Calculated properties

Mn2CoAl [F-43m], Cu substituting for Co, 25% Cu by DFT-r2SCAN => a 5.986 angstrom, avg. dopant–NN distance (8 neighbors) 2.632 angstrom, volume change per atom 4.109 %
HfS2Br2 [C2/m, no. 12] by HSE06+D3 => calculated smallest direct gap 2.633 eV
cubic Nb3Sn by DFT-r2SCAN => volume 19 Å^3/atom [experiment: volume 18.33 Å³/atom (diffraction)]
Fe5Ni6Si [C2/m], neutral Ni vacancy (next to 6 Fe, 4 Ni and 2 Si), 24-atom cell by HSEsol => electronic DOS in a window of about ±0.4 eV centered on the Fermi energy 0.342 states/eV per atom, spin polarisation near the Fermi level -34.99 %, total magnetization of the cell 37.2 μ_B, maximum local spin moment 3.276 μ_B
Cu3AsS4 [I-42m, no. 121], manganese atom occupying an arsenic lattice site, 1/5 substitution by DFT-r2SCAN => substitutional energy -1.7 eV
Ti3VPdSi3 [Pm, no. 6], neutral antisite vanadium on the palladium sublattice, supercell size: 32 atoms by DFT-PBEsol => electronic DOS in a window of about ±0.4 eV centered on the Fermi energy 0.812 states/eV per atom
Ca6AgGa5 [Cmmm], (010) surface, 15.3 Å film by DFT-HSE06 => workfunction 3.2 eV
In2Al3As2Sb3 [Cm], Si substituting for As (next to 1 Al and 3 In), 1 in 6 by GAM (remark: doubtful: it includes the strain energy of another functional's geometry) => substitutional energy 1.4 eV
LaNiSb [P6_3/mmc, no. 194], (11-20) surface plane, 10.9 Å thick film by DFT (LDA) (remark: doubtful: it includes the strain energy of another functional's geometry) => surface energy σ 1.3 J/m2
Pt2Ni3CuAl6 [Cm, no. 8], gold atom occupying a platinum lattice site (next to 8 Al, 1 Cu, 4 Ni and 1 Pt), 1/6 substitution by optB88-vdW (remark: doubtful: it includes the strain energy of another functional's geometry) => substitutional energy 1.6 eV
Li2TlAsS4 [I-42m, no. 121], (1 0 0) surface plane, 9.9 Å thick film by DFT-HSE06 => electron affinity χ 3.8 eV
ErAu4 [I4/m] by DFT-HSE06 => calculated bandgap 0.0 eV